DFT results

r²SCAN predicts that the neutral point defect Ga_{i} in ZrGaSe [P4/nmm] (supercell of 24 atoms) has a near-Fermi-level density of states (DOS, window half-width ≈ 0.4 eV) of 0.239 states/eV per atom.
PET-MAD-S 1.6 (machine-learned potential) predicts that Zr6PdTe2 [P-62m] has an enthalpy of formation of -0.68 eV atom⁻¹.
PBEsol predicts that Fe5Co4Ni [P4/m] has a cell volume per atom of 11.0 Å³/atom.
LDA gives a slab model of the (100) surface of WCo2Ni (~9 Å slab cut parallel to {110} of the tetragonal parent structure, with Pt occupying the outermost Co sites) an electron work function of 5.30 eV.
HSE06 gives CuAu3Li16 [I4/m] a calculated energy gap of 0.00 eV.
HSE06 predicts that the neutral point defect Va_{V} in TiNbV [P4/nmm] (supercell of 24 atoms) has a near-Fermi-level density of states (DOS, window half-width ≈ 0.4 eV) of 1.026 states/eV per atom.
PET-OMat-S (machine-learned potential) predicts that the Mg2AuGaSe4 (100) surface [I-42m] (5.9 Å thin film) has a surface energy σ of 0.43 J/m².
r²SCAN predicts that a neutral Rh vacancy in RhNiCu2Al4 [Amm2] (32-atom cell) has a near-Fermi-level density of states (DOS, window half-width ≈ 0.4 eV) of 0.281 states/eV per atom.
SOGGA gives the SrIrSi (001) surface [P213] (9.7 Å thin film) a near-Fermi-level density of states (DOS, window half-width ≈ 0.2 eV) of 0.420 states/eV per atom.
r2SCAN+rVV10 predicts that the TaRuGe (11-20) surface [P-6m2] (8.5 Å thin film) has a near-Fermi-level density of states (DOS, window half-width ≈ 0.2 eV) of 0.821 states/eV per atom.
r2SCAN+rVV10 predicts that the Zr3Fe2Cu (101) surface [P4/mmm] (8.9 Å thin film) has a near-Fermi-level density of states (DOS, window half-width ≈ 0.2 eV) of 0.733 states/eV per atom.
HSE06 gives the ordered Sn0.5Ge0.5O2 (001) surface [C2/m] (7.4 Å thin film) a mean nearest-neighbour distance of 1.896 Å, a z_max − z_min of the slab's atomic positions of 6.793 Å and a separation of the closest pair of atoms of 1.826 Å.
PBEsol gives the neutral point defect Ar_{i} in CaCu2SiS4 [I-42m] (relative to the pure elements, supercell of 32 atoms) a formation energy of 2.79 eV.
WC predicts that Ta substituting for W in WN2 [Fd-3m] (1 in 8) has a substitution energy E_sub of -0.22 eV.
r2SCAN+rVV10 predicts that the point defect As_{Se} in HfZr2S4Se2 [P-3m1] (substitution level 1/8) (remark: doubtful: the moment doesn't fit the electron count, so bands are partly filled on this k-mesh) has a calculated energy gap between occupied and unoccupied states of 0.000 eV.
r²SCAN predicts that the AuGaTe3 (010) surface [P-1] (6.4 Å thin film) has an ionization potential (IP) of 4.57 eV.
GW (G₀W₀@r2SCAN) predicts that the point defect Sb_{P} in IrPTe [P21/c] (substitution level 1/8) has a calculated max. energy gap near EF of 1.254 eV and a calculated energy gap between occupied and unoccupied states of 1.254 eV.
PBEsol predicts that Ti5Cu [Cmmm] has a Debye temperature from elastic constants of 328.9 K.
MS-PBEl gives the neutral point defect Va_{O} (site 2 of 3) in SrPbSn2O6 [Imm2] (relative to the pure elements, supercell of 30 atoms) (remark: doubtful: it includes the strain energy of another functional's geometry) a formation energy of 3.86 eV.
r²SCAN predicts that AuCu2 [I4/mmm] has a cell volume per atom of 13.5 Å³/atom.
LDA gives Rh3Pb [Fmmm] a calculated energy gap of 0.00 eV.
PBEsol predicts that the neutral point defect Va_{Cd} (site 5 of 6) in MgCd6Se6Te [R3m] (relative to the pure elements, supercell of 42 atoms) has a formation energy of 3.37 eV.
PBEsol predicts that the BaCu2P2 (100) surface [P4/nmm] (6.3 Å thin film) has a calculated energy gap of 0.00 eV.
PBEsol predicts that the Sc5Pd4Al (110) surface [P4/mmm] (4.6 Å thin film) (remark: doubtful) has a near-Fermi-level density of states (DOS, window half-width ≈ 0.2 eV) of 0.861 states/eV per atom.
Experimentally, ZnSe (F-43m) has a volume of 22.76 Å³/atom (diffraction). r2SCAN+rVV10 gives zinc selenide [P4/nmm] a cell volume per atom of 22.3 Å³/atom.
GAM predicts that a slab model of the (110) surface of NbPt2 (t ≈ 10 Å, outermost Nb atoms replaced with Ta) has a near-Fermi-level density of states (DOS, window half-width ≈ 0.2 eV) of 0.677 states/eV per atom.
PBEsol predicts that a (100) film of ScIn4N5 (about 7 Å thick ({310} on the underlying cubic axes), with Y for the outermost In) has an ionization potential (IP) of 3.43 eV.
optB88-vdW predicts that the RuIr4 (110) surface [I4/m] (17.1 Å thin film) has an electron work function of 5.15 eV.
LDA gives the point defect Se_{Cl} (site 1 of 6) in KTcCl3 [Cc] (substitution level 1/24) a total magnetic moment per cell of 1 μ_B and a largest local spin magnetic moment μ_spin of 0.438 μ_B.
LDA predicts that the CuGePSe (11-20) surface [R3m] (17.3 Å thin film) has an electron work function of 4.87 eV.
PBEsol predicts that the point defect Au_{Zn} (site 2 of 5) in Ca2NiZn7 [C222] (substitution level 1/21) (remark: doubtful) has a near-Fermi-level density of states (DOS, window half-width ≈ 0.4 eV) of 0.462 states/eV per atom.
HSE06 predicts that Hg substituting for Zn (site 2 of 2) in Ba2Zn2PAsO [Cm] (1 in 8) (remark: doubtful: it includes the strain energy of another functional's geometry) has a substitution energy E_sub of 1.24 eV.